DFT results

Crystal, Symmetry, Theory, Result, experiment
O12 Re2 Sr5, P-1, "a learned potential, which relaxed it where DFT didn't", MLIP-relaxed volume 13.79 Å3/atom; formation energy E_f from a purely MLIP-based relaxation -2.593 eV/atom; energy above hull (E_hull) from relaxation with only a machine learning interatomic potential -4 meV per atom, -
Ag2 Ga1 In1 Te4, I-4, HSE06, calculated Eg^dir 1.08 eV, "AgGa0.5In0.5Te2 (alloy, I-42d): band gap 1.16 eV (film, 295 K, optical absorption edge)"
Ba1 Li3 Na1 Te3, Pmm2, PBEsol, average volume per atom 27 Å3/atom, -
gamma-LiFeO2, -, r²SCAN, D_calc 4.43 g/cm3; E_coh 4.89 eV/atom, "LiFeO2 (cubic, Fm-3m): density 4.368 g/cm³ (single crystal)"
Li2 Mn3 S4, I-42m, r²SCAN, D_calc 2.81 g/cm3; formation energy with respect to competing phases 23 meV per atom; E_coh 3.97 eV/atom, -
Cs2LiLuBi2, P-4m2, r²SCAN, average volume per atom 40 Å3/atom, -
Be2 Ir1, Cmcm, r²SCAN, magnetization M 0.0 Bohr magnetons per atom, -
Mg1 Mn1 O6 Tc2, R3, r2SCAN+U, maximum magnetic moment on an individual atom 4.10 μB; volume magnetization μ0M 0.54 T; ferromagnetic stabilization energy relative to the lowest competing magnetic order -157 meV per magnetic atom, -
Ca1 Mn4 O5, I4/m, r2SCAN+U, D_calc 4.91 g/cm3; formation energy with respect to competing phases 11 meV per atom, -
Fe7 Pd1, Im-3m, r²SCAN, D_calc 8.39 g/cm3; E_coh 4.60 eV/atom; electronic DOS g(EF) 0.33 per eV per atom, -
B7 Ba2 N3 O8, C2, "PBEsol, fully quasi-harmonic", average linear CTE at room temperature from full quasi-harmonic PBEsol calculations 9.6 ppm/K, -
FeV2S6, C2/m, r²SCAN, calculated energy gap 0.0 eV, -
Ba1 Hf2 O6 Sr1, P4_2/mcm, r2SCAN+rVV10, magnetization M 0.0 Bohr magnetons per atom, -
ThI3F, C2/m, r2SCAN+rVV10, average volume per atom 38 Å3/atom, -
Cr2 O11 Sr4 W2, I4/mmm, r²SCAN, maximum magnetic moment on an individual atom 2.54 μB; volume magnetization μ0M 0.00 T; spin polarization ratio at the Fermi energy (absolute value) 0.0 %; ferromagnetic stabilization energy relative to the lowest competing magnetic order -188 meV per magnetic atom, -
Na4 O5 Si1, Cm, "a learned potential, on a structure that the potential relaxed and DFT didn't", "volume after relaxation with a machine-learning interatomic potential instead of DFT 14.00 Å3/atom; MLFF formation energy E_form of the MLFF-optimised structure without DFT re-optimisation -2.001 eV/atom; ΔE_MLIP vs. competing phases (MLIP-relaxed, not DFT-relaxed) 146 meV per atom", -